{"compound": "ScGa3O6", "space_group": "No. 148", "method": "HSE06", "computed min. direct gap [eV]": 4.505}
{"compound": "cinnabar-type cadmium telluride", "method": "HSE06", "mean atomic volume [Å^3/atom]": 31.4, "experimental value": "CdTe (F-43m): volume 34.01 Å³/atom (diffraction)"}
{"compound": "GaLiSeS", "space_group": "No. 24", "method": "GW (G₀W₀@HSE06)", "computed band gap [eV]": 4.48}
{"compound": "GeSiCSn", "space_group": "No. 160", "method": "RPA@r²SCAN", "enthalpy of formation [eV atom⁻¹]": 0.31}
{"compound": "ZnIn2GeN4", "space_group": "No. 82", "method": "HSE06", "computed band gap [eV]": 1.50}
{"compound": "Mg2Pb5S5Se2", "space_group": "No. 160", "method": "LAK", "computed min. direct gap [eV]": 1.295}
{"compound": "AlHf2C", "space_group": "No. 166", "method": "SCAN+rVV10", "D(E) averaged from about 0.2 eV below to about 0.2 eV above EF [states/eV per atom]": 0.242, "average electron speed at the Fermi level [10⁵ m/s]": 6.389}
{"compound": "ScGa2AlN4", "space_group": "Pmm2", "system": "+1% uniaxial strain along [100]", "method": "PBEsol", "mean atomic volume [Å^3/atom]": 11.9}
{"compound": "RbKPdBr4", "space_group": "Pmmm", "system": "at 3 GPa", "method": "HSE06", "remark": "without LO-TO splitting", "maximum zone-center phonon frequency (no LO-TO splitting) [cm-1]": 263}
{"compound": "Ba5SrZrO8", "space_group": "Immm", "method": "PBEsol", "mean atomic volume [Å^3/atom]": 19.7}
{"compound": "WV", "space_group": "No. 129", "method": "r²SCAN", "mean atomic volume [Å^3/atom]": 14.5}
{"compound": "PdPtNi2GeSi", "space_group": "P4mm", "system": "-1.6% uniaxial strain along [110]", "method": "HSE06", "mean atomic volume [Å^3/atom]": 12.8}
{"compound": "HfIn3N4", "space_group": "Pm-3m", "method": "PBEsol", "lowest zone-center optical phonon frequency (negative if imaginary) [cm-1]": 102.9}
{"compound": "AlIn3NSb3", "space_group": "No. 38", "method": "HSE06", "lowest zone-center optical phonon frequency (negative if imaginary) [cm-1]": 39.13}
{"compound": "PtLa4", "space_group": "No. 10", "method": "HISS", "remark": "doubtful: it relaxed to a cell whose proportions differ from the given one's by over 8%", "D(E) averaged from about 0.2 eV below to about 0.2 eV above EF [states/eV per atom]": 1.022}
{"compound": "HgLiCsSe2", "space_group": "No. 119", "method": "RPA@r²SCAN", "enthalpy of formation [eV atom⁻¹]": -1.05}
{"compound": "CdHg3ZnS5", "space_group": "R3m", "method": "r²SCAN", "cell length a [Å]": 4.094, "unit-cell edge length c [Å]": 50.74, "theoretical density [g/cc]": 6.357, "average nearest-neighbor distance ⟨dNN⟩ [Å]": 2.484, "smallest first-neighbour distance of cadmium [Å]": 2.528, "longest center-to-vertex distance in the Cd coordination polyhedron [Å]": 2.529}
{"compound": "PtK2S2", "space_group": "No. 36", "system": "at a pressure of 2 GPa", "method": "DD-r²SCANH", "computed band gap [eV]": 3.00}
{"compound": "W2Mo4Co3Ru", "space_group": "Amm2", "method": "PBEsol", "remark": "doubtful", "enthalpy of formation [eV atom⁻¹]": 0.10}
{"compound": "Zr8Co2NiPd", "space_group": "P422", "method": "MS-PBEl", "mean atomic volume [Å^3/atom]": 18.7}
{"compound": "infinite-layer CuCaO2", "system": "-0.8% equibiaxial strain in (110)", "method": "PBEsol", "D(E) averaged from about 0.2 eV below to about 0.2 eV above EF [states/eV per atom]": 0.175, "average electron speed at the Fermi level [10⁵ m/s]": 6.710, "direction-averaged Drude plasma frequency [eV]": 4.389, "product of resistivity and electron mean free path, averaged over directions [10⁻¹⁶ Ω m²]": 18.02, "strain energy per atom [meV/atom]": 1.264, "direction-averaged in-plane stress σip (positive for tension) [GPa]": -2.257}
{"compound": "Co2LuBGe", "space_group": "No. 107", "system": "in the LaCo2BGe lattice", "method": "r²SCAN", "D(E) averaged from about 0.2 eV below to about 0.2 eV above EF [states/eV per atom]": 0.513, "direction-averaged Drude plasma frequency [eV]": 3.641, "ħω_p,ab [eV]": 3.273, "intraband plasma frequency ωp (E ∥ c) [eV]": 4.284, "product of resistivity and electron mean free path, averaged over directions [10⁻¹⁶ Ω m²]": 14.86, "(ρλ)_ab [10⁻¹⁶ Ω m²]": 18.95}
{"compound": "Au5Cr", "space_group": "No. 65", "method": "r²SCAN", "D(E) averaged from about 0.4 eV below to about 0.4 eV above EF [states/eV per atom]": 0.312, "maximum local spin moment [μ_B]": 3.955}
{"compound": "Cu2CaSiO4", "space_group": "No. 121", "method": "PBEsol", "enthalpy of formation [eV atom⁻¹]": -1.93}
{"compound": "KRb2TlCl6", "space_group": "R-3", "method": "r²SCAN+SOC", "effective mass of electrons [mₑ]": 0.91}
{"compound": "chalcopyrite magnesium silicon phosphide", "method": "PBEsol", "mean atomic volume [Å^3/atom]": 20.7, "experimental value": "volume 20.65 Å³/atom (diffraction)"}
{"compound": "GaFe5", "space_group": "No. 65", "system": "-1.6% equibiaxial strain in (001)", "method": "PBEsol+SOC", "net magnetic moment μ [μ_B/atom]": 1.91}
{"compound": "Ag2BaGeSSe3", "space_group": "No. 1", "method": "vdW-DF-C09", "computed band gap [eV]": 0.29}
{"compound": "half-Heusler IrTiSb", "space_group": "No. 216", "method": "WC", "lowest zone-center optical phonon frequency (negative if imaginary) [cm-1]": 193.4}
{"compound": "platinum(II) sulfide (PtS)", "space_group": "No. 131", "system": "-1.5% strain along [100], no Poisson relaxation", "method": "GFN1-xTB (tight binding)", "lowest zone-center optical phonon frequency (negative if imaginary) [cm-1]": 75.96}
{"compound": "LiAg3HfSe4", "space_group": "P-43m", "method": "r²SCAN+SOC", "effective mass of electrons [mₑ]": 0.28}
{"compound": "Zn5MgO6", "space_group": "No. 164", "system": "at a pressure of 12 GPa", "method": "r²SCAN+D3(BJ)-ATM", "remark": "without LO-TO splitting", "maximum zone-center phonon frequency (no LO-TO splitting) [cm-1]": 664}